Computed values

Within HSE06@PBE, MgCdS$_2$ (R$\bar{3}$m, No. 166) (-1.6% uniaxial strain parallel to [11$\bar{2}$0]) is found to have a calculated direct band gap of 2.551 eV.
Within vdW-DF2, CdHgBe$_3$Se$_5$ (Imm2, No. 44) (+2.4% uniaxial strain parallel to [100]) is found to have a conduction-band effective mass of 0.15 m_0.
Ga$_3$AlP$_2$As$_2$ (Pm, No. 6) (+0.8% equibiaxial strain in (001)) was studied in DFT (PBE), where its calculated band gap equals 1.06 eV.
Within DFT (PBEsol), Zn4GeSiO8 (I-4) (+0.75% uniaxial strain along [001]) is found to have a lattice parameter a of 7.055 Å, a length of lattice vector c of 6.580 Å, a theoretical density of 4.971 g/cm³, a mean NN distance of 1.777 Å, a shortest O–X distance (X in the first shell) of 1.651 Å and a first-shell O bond distance (max.) of 1.956 Å.
Mo$_2$CrN$_3$ (R32, No. 155) was studied in MACE-MPA-0 (machine-learned potential), where its lowest optical phonon frequency at Γ (imaginary shown as negative) equals 82.76 cm-1.
HfZr$_2$TiN$_4$ (Pmm2, No. 25) was studied in r2SCAN meta-GGA, where its DOS near E$_F$ (about ±0.2 eV) equals 0.281 states/eV per atom.
Within LAK, GaSb$_3$As$_4$ (R3m, No. 160) (remark: doubtful: it includes the strain energy of another functional's geometry) is found to have an E$_{form}$ of 0.08 eV atom⁻¹.
Within PBE+U, Pb$_3$NiRhO$_6$ (R$\bar{3}$c, No. 167) is found to have a lattice parameter a of 10.05 Å and a length of lattice vector c of 10.96 Å.
PdPbBi (I4mm) (+1.5% biaxial strain in the (001) plane) was studied in LDA (VWN), where its Fermi-level density of states equals 0.436 states/eV per atom and its avg. Fermi velocity v$_F$ equals 8.433 10⁵ m/s.
Within PBE+D3(BJ), Hf$_2$ZrSe$_6$ (P$\bar{3}$m1, No. 164) is found to have a lattice parameter a of 3.723 Å, a length of lattice vector c of 18.19 Å, a theoretical density of 7.010 g/cm³, a mean NN distance of 2.673 Å, a shortest Hf–X distance (X in the first shell) of 2.668 Å and a first-shell Hf bond distance (max.) of 2.668 Å.
GeSi$_2$N$_4$ (P2$_1$/m, No. 11) (-3% equibiaxial strain in (001)) was studied in GLLB-SC, where its calculated band gap equals 5.77 eV.
MgS (P6$_3$mc, No. 186) (at 3 GPa) was studied in DFT (PBEsol), where its lattice parameter a equals 3.941 Å, its length of lattice vector c equals 25.59 Å, its theoretical density equals 2.175 g/cm³, its mean NN distance equals 2.408 Å, its shortest Mg–X distance (X in the first shell) equals 2.404 Å and its first-shell Mg bond distance (max.) equals 2.412 Å. As measured, MgS (Fm-3m) at ambient pressure has a density of 2.68 g/cm³ (pycnometry).
W2MoO9 (Cmmm) (-1.6% uniaxial strain along [001]) was studied in DFT (PBE), where its mean atomic volume equals 15.1 Å³ per atom.
TaNbC2 (P-6) (+0.8% biaxial strain in the (0001) plane) was studied in PET-OMat-S (machine-learned potential), where its strain energy equals 2.534 meV per atom and its direction-averaged in-plane stress σ$_{ip}$ (positive for tension) equals 4.059 GPa.
Within rSCAN, HfC (P3m1, No. 156) (remark: doubtful: it includes the strain energy of another functional's geometry) is found to have an E$_{form}$ of -0.11 eV atom⁻¹. Experimentally, HfC (Fm-3m) has a formation enthalpy of -230.1 kJ/mol (298 K).
Sr$_2$ZnTeO$_6$ (C2/m, No. 12) was studied in DFT (PBEsol), where its calculated band gap equals 1.77 eV. In experiments on it, the band gap is 4.14 eV (powder, 298 K, diffuse reflectance).
bcc Fe (+3% biaxial (001) strain at constant perpendicular cell length) was studied in DFT (PBEsol), where its DOS near E$_F$ (about ±0.2 eV) equals 0.989 states/eV per atom, its avg. Fermi velocity v$_F$ equals 3.754 10⁵ m/s, its spin polarization near E$_F$ equals 37.59 % and its maximum local spin moment equals 2.260 μ_B. Measurements on unstrained Fe (Im-3m) find an ordered moment of 2.2 μB (for Fe, neutron scattering).
Within DFT (PBE), W$_3$GeSi$_5$ (Cm, No. 8) is found to have a DOS near E$_F$ (about ±0.2 eV) of 0.113 states/eV per atom.
Ga3Al3N5P (P3m1) was studied in PET-MAD-S 1.6 (machine-learned potential) (remark: without LO-TO splitting), where its maximum zone-center phonon frequency (no LO-TO splitting) equals 786 cm-1.
Within rev-vdW-DF2, PbGe$_3$Se$_4$ (Pm, No. 6) (remark: doubtful) is found to have a conduction-band effective mass of 0.23 m_0.
Within PET-OMat-S (machine-learned potential), FePd (Pm$\bar{3}$m, No. 221) (remark: not the ground state; without LO-TO splitting) is found to have a maximum zone-center phonon frequency (no LO-TO splitting) of 179 cm-1.
Within SevenNet-0 (machine-learned potential), Si2GeC (P-4m2) (remark: doubtful: it relaxed to a cell whose proportions differ from the given one's by over 8%) is found to have a mean atomic volume of 14.8 Å³ per atom.
Mn2Ni4MgSi (R-3m) was studied in DFT (PBEsol), where its E$_{form}$ equals -0.23 eV atom⁻¹.
Li$_9$Pb$_4$ (P6$_3$/mmc, No. 194) was studied in DFT (PBE), where its E$_{form}$ equals -0.31 eV atom⁻¹.
Within DFT (PBE), PtBi$_2$ (P31m, No. 157) (-1.2% equibiaxial strain in (0001)) is found to have a lattice parameter a of 6.609 Å, a length of lattice vector c of 6.399 Å, a theoretical density of 12.62 g/cm³, a mean NN distance of 2.816 Å, a shortest Bi–X distance (X in the first shell) of 2.776 Å and a first-shell Bi bond distance (max.) of 2.866 Å. Experiment gives unstrained PtBi2 (pyrite, Pa-3) a density of 13.526 g/cm³ (298 K). Experiment gives unstrained PtBi2 (trigonal layered, noncentrosymmetric P31m) a = 6.571, c = 6.171 Å (single crystal, single-crystal X-ray diffraction).
hexagonal ZnS (-3.6% strain along [11$\bar{2}$0], no Poisson relaxation) was studied in Stillinger-Weber (force field), where its strain energy equals 12.89 meV per atom and its uniaxial tensile stress (negative in compression) equals -7.127 GPa.
Lu3ScAg4 (Im-3m) was studied in DFT-LDA, where its Fermi-level density of states equals 0.606 states/eV per atom.
Cd$_4$SeTe$_3$ (P3m1, No. 156) (+2% equibiaxial strain in (0001)) was studied in HSE06@PBE, where its calculated direct band gap equals 1.042 eV.
AlCu (R-3m) (on the lattice of PtCu) was studied in DFT (PBE), where its in-plane ρ$_0$ × λ (⊥ c) equals 8.653 10⁻¹⁶ Ω m² and its ρλ product along [001] equals 7.245 10⁻¹⁶ Ω m².
Tl$_3$SbCl$_6$ (Fm$\bar{3}$m, No. 225) (at 3 GPa) was studied in HSE06@PBE, where its calculated direct band gap equals 1.226 eV.
Gd$_2$Ag$_2$Ge$_3$ (P2$_1$/m, No. 11) was studied in PBE+U, where its mean atomic volume equals 21.1 Å³ per atom.
CuMnZr$_2$F$_{11}$ (C2/m, No. 12) was studied in PBE+U, where its magnetic moment equals 0.33 μB/atom.